Computed values

When ZrMoC2 (P4/mmm) (+0.75% uniaxial strain along [001]) is calculated with PBEsol, the cell length a is 3.179 angstrom, the c is 4.494 angstrom, the mass density is 7.721 g/cc, the mean NN distance is 2.247 angstrom, the d_min(C–first shell) is 2.247 angstrom and the longest C bond length in the first coordination shell is 2.248 angstrom.
When IrPtAl2 (#123) is calculated with MACE-MPA-0 (machine-learned potential), the modulus of rigidity (Hill average) is 84.53 GPa, the E_VRH is 227.1 GPa, the c11 is 388.2 GPa, the c12 is 129.3 GPa, the c13 is 202.7 GPa and the c33 is 330.9 GPa.
When Sr2HfNbO6 (P4/mmm) is calculated with PBEsol, the V/N is 13.4 Å3/atom.
We ran GFN1-xTB (tight binding) on ordered WS0.75Se1.25 (#156) (uniaxial strain ε = +0.75% along [0001]) and found that its direction-averaged hole mass m_h (harmonic mean) is 0.774 m_e, its E_strained − E_unstrained is 0.248 meV per atom and its σ_uniaxial (tensile > 0) is 0.557 GPa.
We ran r2SCAN on CuO (#225) (16 GPa) and found that its density of states at the Fermi level is 0.666 states/eV per atom and its ⟨v_F⟩ is 4.977 10⁵ m/s.
When ZrVS4 (P-6m2) (on the lattice of ZrMoS4) is calculated with PBE+D3(BJ) (remark: doubtful), the near-Fermi-level density of states (DOS, window half-width ≈ 0.2 eV) is 0.275 states/eV per atom and the spin polarization near the Fermi level is -44.31 %.
When BaMnSb2 (#139) (+5.4% shear, axes [110] and [001]) is calculated with vdW-DF-cx (remark: not the ground state), the total magnetic moment per atom is 1.03 μB/atom.
When Mg2ZnO3 (#71) (+1% equibiaxial strain in (010)) is calculated with PBE (remark: without LO-TO splitting), the maximum zone-center phonon frequency (no LO-TO splitting) is 473 cm⁻¹.
We ran PBE on ordered Mg0.25Cd0.75S (#38) (remark: without LO-TO splitting) and found that its maximum zone-center phonon frequency (no LO-TO splitting) is 314 cm⁻¹.
We ran Stillinger-Weber (force field) on zinc-blende ZnS (#216) and found that its ΔE relative to R3m is -0.01 meV per atom.
When Gd2CuO4 (#139) is calculated with PBEsol (remark: doubtful), the near-Fermi-level density of states (DOS, window half-width ≈ 0.2 eV) is 0.111 states/eV per atom and the spin polarization near the Fermi level is 14.37 %.
We ran PBE on a two-dimensional (2D) nanosheet of ordered ZrNCl0.5Br0.5 (remark: doubtful: it includes the strain energy of another functional's geometry) and found that its heat of formation is -1.78 eV/atom.
We ran PBEsol on MnP-type NiGe (+2% equibiaxial strain in (001)) and found that its V/N is 13.3 Å3/atom. In experiments on unstrained NiGe (Pnma), the volume is 13.40 Å³/atom (diffraction).
We ran PBE on ordered Sc0.6In0.2Al0.2N (#107) (+3% equibiaxial strain in (110)) and found that its conduction-band effective mass is 0.26 m_e.
When ScGaAl2O6 (#8) is calculated with PET-OMat-S (machine-learned potential), the V/N is 11.0 Å3/atom.
We ran LDA on TiWO5 (#38) (+3% equibiaxial strain in (010)) (remark: doubtful: the cell's symmetry or starting geometry may have kept it from a lower structure) and found that its near-Fermi-level density of states (DOS, window half-width ≈ 0.2 eV) is 0.098 states/eV per atom.